CsCl-type TiFe, under biaxial strain of +3.6% in the (001) plane, other dimensions fixed
functional: EAM (force field)
remark: without LO-TO splitting
highest-frequency Γ mode without LO–TO splitting: 240 cm⁻¹

tetragonal Zn₃SSe₂ (space group I4̄m2)
functional: PBEsol
electron effective mass: 0.11 m0

orthorhombic MoCrO₆ (space group Amm2), ε_biax = +0.75% in the (001) plane
functional: PBEsol
electron effective mass: 0.93 m0

hexagonal VMoN₂ (space group P6̄m2)
functional: PBE
density of electronic states g(E) within roughly 0.2 eV on either side of the Fermi level: 0.525 states/eV per atom

ordered In₀.₅Ga₀.₅Te, 2D sheet
functional: PBE+D3
remark: doubtful
ionization potential (IP): 5.41 eV

HfBiCl, sheet, +2% biaxial strain in its plane
functional: r2SCAN
density of electronic states g(E) within roughly 0.2 eV on either side of the Fermi level: 0.575 states/eV per atom
avg. in-plane σ_2D (tension > 0): 1.938 N/m

orthorhombic ordered PbZr₀.₅Hf₀.₅O₃ (space group Pmm2), ε_biax = +2% in the (001) plane
functional: r2SCAN
V/N: 14.7 Å³ per atom

trigonal FeNiTe₂ (space group P3̄m1)
functional: PBEsol
V/N: 17.1 Å³ per atom

rhombohedral Fe₃SnGe (space group R3m), ε_biax = -1.5% in the (0001) plane
functional: PBE
V/N: 14.7 Å³ per atom

monoclinic ordered MnS₀.₅Te₀.₅ (space group P2₁/m)
functional: SevenNet-0 (machine-learned potential)
shear modulus (VRH average): 19.31 GPa
Young's modulus E in the Hill approximation: 50.83 GPa
Poisson's ratio (Voigt–Reuss–Hill average): 0.316
polycrystalline longitudinal sound velocity: 3.630 km/s
transverse sound velocity v_t of the polycrystalline aggregate: 1.881 km/s
Debye temperature from elastic constants: 229.0 K

Hf3ZrO8 (space group Amm2), +3% uniaxial strain along [001]
functional: PBEsol
V/N: 11.1 Å³ per atom

AlSb (space group F-43m)
functional: PBEsol
calculated E_g: 1.14 eV
observed: band gap 1.6 eV (300 K)

rock-salt AlP (space group Fm-3m)
functional: SCAN
formation enthalpy: -0.39 eV per atom
observed: AlP (zincblende, F-43m): formation enthalpy -164.4 kJ/mol, or -0.8519 eV/atom (298.15 K)

MoReS₂Se₂, 2D sheet, +4.5% in-plane uniaxial strain perpendicular to the shortest lattice vector
functional: PBEsol
calculated E_g: 0.00 eV

ZnSc₂Se₄, 2D sheet
functional: LDA
calculated min. direct gap: 1.044 eV

hexagonal Y₅Si₃H (space group P6₃/mcm)
functional: PBE
formation enthalpy: -0.74 eV per atom

tetragonal ordered SrHf₀.₅Zr₀.₅O₃ (space group I4/m), ε_biax = -0.8% in the (001) plane
functional: HSE06
calculated E_g: 5.55 eV

NiSi2 (space group Fm-3m), +2.4% uniaxial strain along [001]
functional: MACE-MPA-0 (machine-learned potential)
E_strain: 2.780 meV/atom
uniaxial stress σ (positive in tension): 2.782 GPa

rhombohedral AuAlNCl (space group R3m)
functional: vdW-DF-cx
calculated E_g: 0.00 eV

rhombohedral ordered Sc₀.₈In₀.₂N (space group R3̄m)
functional: PBEsol
electron effective mass: 0.36 m0

hexagonal SiC (space group P6̄m2)
functional: AM05
V/N: 8.9 Å³ per atom
observed: SiC (R3m): volume 10.36 Å³/atom (diffraction)

orthorhombic ScTaH₂ (space group Pmmm), ε_biax = -1.5% in the (001) plane
functional: PBEsol
calculated E_g: 0.00 eV

trigonal Zn₆S₅Se (space group P3m1), ε_biax = -1.5% in the (0001) plane
functional: Stillinger-Weber (force field)
E_strain: 3.506 meV/atom
average in-plane normal stress (+ tensile, − compressive): -1.944 GPa

trigonal Na₃Ta₂NbO₉ (space group P3̄m1)
functional: SevenNet-l3i5 (machine-learned potential)
formation enthalpy: -2.55 eV per atom

h-BN (space group P6₃/mmc)
functional: rev-vdW-DF2
remark: doubtful
hole eff. mass (directional harmonic avg.): 0.970 m0

Ge3C (space group R3m)
functional: LDA
formation enthalpy: 0.57 eV per atom

tetragonal LiCuCrF₆ (space group P4₂nm)
functional: PBE+U
max. atomic spin moment m_s: 2.900 μ_B

BiSbSTe₂, 2D sheet
functional: HSE06@PBE
remark: doubtful
ionization potential (IP): 5.29 eV

rhombohedral Ge₂Ga₂Te₅ (space group R3m), ε_biax = +0.75% in the (0001) plane
functional: rev-vdW-DF2
remark: doubtful: the result may have an error that comes from the set-up or the analysis
longest Ge bond length in the first coordination shell: 3.114 Å

rocksalt PbTe (space group Fm3̄m), under uniaxial strain of -1.2% in the [001] direction
functional: MACE-MPA-0 (machine-learned potential)
V/N: 35.0 Å³ per atom
observed: unstrained PbTe (Fm-3m): volume 29.18 Å³/atom (diffraction)

trigonal ScInGaN₃ (space group P3̄m1)
functional: PBE
hole eff. mass (directional harmonic avg.): 0.655 m0
shear modulus (VRH average): 96.64 GPa
Young's modulus E in the Hill approximation: 247.0 GPa
stiffness matrix element C11: 344.2 GPa
stiffness matrix element C12: 127.0 GPa

inverse spinel CdIn₂O₄ (space group Imma), ε_biax = +0.75% in the (001) plane
functional: PBEsol
a: 6.424 Å
cell parameter along the b axis: 6.625 Å
unit cell dimension c: 9.141 Å
density: 6.932 g/cc
mean nearest-neighbour (NN) spacing: 2.124 Å
shortest bond length from Cd to its first coordination sphere: 2.280 Å
observed: unstrained CdIn2O4 (spinel, Fd-3m): density 6.92 g/cm³ (powder)